In the lab, Y2O3 (Ia-3) shows a band gap of 5.7 eV.
Task: estimate the RPBE result for cubic Y2O3 in Ia-3.
Answer: calculated min. direct gap 4.25 eV

When MnAl2O4 (Fd-3m) is measured, the C44 is 124.9 GPa (single crystal, Brillouin scattering).
Task: estimate the optB86b-vdW result for galaxite (MnAl₂O₄).
Answer: stiffness matrix element C33 262 GPa, stiffness matrix element C44 91.8 GPa and stiffness matrix element C66 91.8 GPa